crystal, symmetry, lab value, functional, remark, isotropic shear modulus [GPa], isotropic Young's modulus [GPa], isotropic Poisson's ratio, elastic constant C11 [GPa], elastic constant C12 [GPa], elastic constant C13 [GPa]
half-Heusler LaPdBi, -, "Young's modulus 83 GPa (half-Heusler, polycrystal, PEM)", r2SCAN, -, 34.7, 90.4, 0.302, 134, 47.1, 47.1
cesium copper chloride Cs2CuCl4, "Pnma, no. 62", -, optB88-vdW, -, 5.35, 14.5, 0.352, 29.0, 7.4, 13.0
tetragonal WSi2, -, "shear modulus 204 GPa, Young's modulus 467.9 GPa, Poisson's ratio 0.15 (single crystal, ultrasonic pulse echo at room temperature), C11 442.8 GPa, C12 121.7 GPa, C13 81 GPa", LDA, -, 205, 478, 0.168, 456, 130, 104
bismuth manganese oxide BiMn2O5, "Pbam, no. 55", -, r2SCAN0, -, 79.5, 203, 0.278, 168, 111, 87.3
spinel ZnFe2O4, "Fd-3m, no. 227", "shear modulus 62.5 GPa (single crystal, Hill average of ultrasonic elastic constants of Watanabe et al.), C11 250.5 GPa (ultrasonic phase comparison), C12 140.8 GPa (single crystal, ultrasonic)", PBE, -, 57.5, 153, 0.334, 206, 129, 129
intermetallic Ni3Sn4, "C2/m, no. 12", "shear modulus 50 GPa (293 K, from Young's modulus and Poisson's ratio measured in compression), Young's modulus 133.3 GPa (298 K), Poisson's ratio 0.33 (298 K)", PBE, -, 47.7, 123, 0.292, 175, 64.2, 60.9
CsCl-type NH4Cl, "P-43m, no. 215", -, RPBE, -, 5.85, 15.6, 0.335, 35.9, 5.7, 5.7
wurtzite BeO, "P63mc, no. 186", "shear modulus 161.8 GPa (bromellite, ultrasonic), Young's modulus 310 GPa (wurtzite, ceramic, 298 K), Poisson's ratio 0.201 (isotropic average of measured elastic constants), C11 470 GPa (bromellite), C12 126.5 GPa (single crystal, 300 K), C13 88 GPa (bromellite)", BLYP, -, 157, 375, 0.193, 427, 108, 76.5
orthorhombic OsB2, "Pmmn, no. 59", Young's modulus 410 GPa, HSEsol, -, 188, 479, 0.272, 626, 193, 135
bcc Ta, -, "shear modulus 69 GPa (0 K), Young's modulus 185 GPa (bcc), Poisson's ratio 0.35 (body-centered cubic), C11 267 GPa (bcc, single crystal, 298 K), C12 161 GPa (bcc, single crystal, 298 K)", HSEsol, -, 73.4, 198, 0.347, 294, 175, 175
CsTi3Bi5, P6/mmm, -, AM05, -, 13.8, 34.5, 0.252, 84.7, 34.6, 9.2
Bi2ZnB2O7, "Pba2, no. 32", -, BLYP, -, 43.2, 109, 0.267, 143, 43.2, 50.1
β-FeB, "Pnma, no. 62", "Young's modulus 600 GPa (orthorhombic), Poisson's ratio 0.15", RPBE, -, 138, 353, 0.278, 356, 224, 166
B1 RbF, -, "shear modulus 12.84 GPa (rock salt, 295 K, Hill average of single-crystal constants, ultrasonic pulse), Young's modulus 33.35 GPa (NaCl structure, polycrystal, 298 K, Voigt-Reuss-Hill average of single-crystal constants, from single-crystal elastic constants), Poisson's ratio 0.299 (rock salt, 295 K, Hill average of single-crystal constants, ultrasonic pulse), C11 55.25 GPa (300 K), C12 14.49 GPa (NaCl type, single crystal, 300 K, adiabatic)", r2SCAN+rVV10, -, 14.5, 38.0, 0.308, 73.2, 12.9, 12.9
orthorhombic ZnSb, Pbca, "shear modulus 32.16 GPa (single crystal, 300 K, Hill average of ultrasonic elastic constants), Young's modulus 80.6 GPa (single crystal, 300 K, Hill average of ultrasonic elastic constants), Poisson's ratio 0.253 (single crystal, 300 K, Hill average of ultrasonic elastic constants)", HSE06, -, 34.0, 84.1, 0.238, 96.4, 32.1, 30.9
orthorhombic perovskite NaOsO3, -, -, HSEsol, -, 106, 265, 0.249, 314, 78.9, 154
rock-salt TbN, -, -, PBE, -, 121, 289, 0.198, 326, 76.3, 76.3
spinel FeCr2O4, -, "shear modulus 104.9 GPa (chromite, spinel, single crystal, 298 K), C11 322.5 GPa (chromite, single crystal, 298 K), C12 143.7 GPa (chromite, single crystal, 298 K)", r2SCAN+D3, D3 may have made this false, 63.5, 172, 0.356, 259, 169, 169
rutile NiF2, -, "shear modulus 45.9 GPa (rutile, 300 K, Hill average from single-crystal elastic constants, ultrasonic pulse), Poisson's ratio 0.331 (rutile, 300 K, Hill average from single-crystal elastic constants, ultrasonic pulse), C11 145 GPa (300 K, ultrasonic pulse superposition), C12 110.4 GPa (300 K, ultrasonic pulse superposition), C13 90.9 GPa (300 K, ultrasonic pulse superposition)", BLYP, -, 40.6, 107, 0.324, 126, 88.8, 75.9
CaTiSiO5, C2/c, -, r2SCAN, -, 75.5, 191, 0.266, 208, 80.6, 65.4
rhenium carbide Re2C, "P63/mmc, no. 194", -, r2SCAN, -, 282, 693, 0.228, 768, 235, 212
cubic RbBH4, "F-43m, no. 216", -, AM05, -, 7.05, 17.4, 0.238, 24.9, 4.2, 4.2
chalcopyrite CuGaSe2, I-42d, -, vdW-DF3-opt2, -, 28.0, 73.3, 0.311, 87.9, 53.3, 53.1
rock-salt LiBr, -, "shear modulus 15.06 GPa (rock salt, 295 K, Hill average of single-crystal elastic constants, ultrasonic pulse), Young's modulus 37.67 GPa (NaCl structure, polycrystal, 298 K, Voigt-Reuss-Hill average of single-crystal constants, from single-crystal elastic constants), Poisson's ratio 0.255 (NaCl structure, polycrystal, 298 K, Voigt-Reuss-Hill average of single-crystal constants, from single-crystal elastic constants), C11 39.4 GPa (single crystal, 298 K), C12 18.9 GPa (NaCl type, single crystal, 300 K, adiabatic)", optB86b-vdW, -, 19.2, 46.9, 0.223, 51.3, 16.7, 16.7